InAlSe3 [Cc] by DFT (LDA) (remark: without LO-TO splitting) -> maximum zone-center phonon frequency (no LO-TO splitting) 403 cm⁻¹
L12 Ni3Al, uniaxially strained by +2% along [001] by optB86b-vdW (remark: without LO-TO splitting) -> maximum zone-center phonon frequency (no LO-TO splitting) 333 cm⁻¹
S [#67], external pressure of 1.5 GPa by r2SCAN+D3(BJ) (remark: without LO-TO splitting) -> maximum zone-center phonon frequency (no LO-TO splitting) 755 cm⁻¹ [experimental value: S (orthorhombic (rhombic), Fddd) at ambient pressure: highest zone-centre phonon 473 cm⁻¹ (polycrystal, 300 K, Raman-active Ag internal mode, Raman scattering)]
SrAg2Al [#160] by MACE-MPA-0 (machine-learned potential) (remark: without LO-TO splitting) -> maximum zone-center phonon frequency (no LO-TO splitting) 239 cm⁻¹
SrTaNO2 [#99] by DFT-PBEsol (remark: without LO-TO splitting) -> maximum zone-center phonon frequency (no LO-TO splitting) 707 cm⁻¹
ZnP2 [#194], in the HgP2 lattice by BEEF-vdW (remark: doubtful: it relaxed to a cell whose proportions differ from the given one's by over 8%; without LO-TO splitting) -> maximum zone-center phonon frequency (no LO-TO splitting) 512 cm⁻¹
Ag2Ga2STe3 [#5] by DFT-PBEsol (remark: without LO-TO splitting) -> maximum zone-center phonon frequency (no LO-TO splitting) 307 cm⁻¹
PNO2Cl6 [#12] by r2SCAN+D3(BJ) (remark: without LO-TO splitting) -> maximum zone-center phonon frequency (no LO-TO splitting) 2406 cm⁻¹
TiSeTe [#164], in the HfSeTe lattice by rVV10 (remark: without LO-TO splitting) -> maximum zone-center phonon frequency (no LO-TO splitting) 237 cm⁻¹
GaBNAs [#187], external pressure of 0.5 GPa by rev-vdW-DF2 (remark: without LO-TO splitting) -> maximum zone-center phonon frequency (no LO-TO splitting) 911 cm⁻¹
MgZn3Te4 [#160] by DFT-HSE06 (remark: without LO-TO splitting) -> maximum zone-center phonon frequency (no LO-TO splitting) 281 cm⁻¹
Ti2NbTe2 [#139], in the Hf2NbTe2 lattice by rVV10 (remark: without LO-TO splitting) -> maximum zone-center phonon frequency (no LO-TO splitting) 236 cm⁻¹
CsLi2BiBr6 [#148], +1% biaxial strain in (10-10), no Poisson relaxation by DFT-r2SCAN (remark: without LO-TO splitting) -> maximum zone-center phonon frequency (no LO-TO splitting) 242 cm⁻¹
TiRhCo4 [#216] by DFT-PBEsol (remark: without LO-TO splitting) -> maximum zone-center phonon frequency (no LO-TO splitting) 400 cm⁻¹
RbAlIn2I6 [#146] by DFT-r2SCAN (remark: without LO-TO splitting) -> maximum zone-center phonon frequency (no LO-TO splitting) 212 cm⁻¹
In3Ga2As5 [R3m], +1.5% biaxial strain in the (0001) plane by DFT-PBEsol (remark: without LO-TO splitting) -> maximum zone-center phonon frequency (no LO-TO splitting) 249 cm⁻¹ [experimental value: unstrained In0.6Ga0.4As (alloy, F-43m): highest zone-centre phonon 255 cm⁻¹ (far-infrared reflectivity)]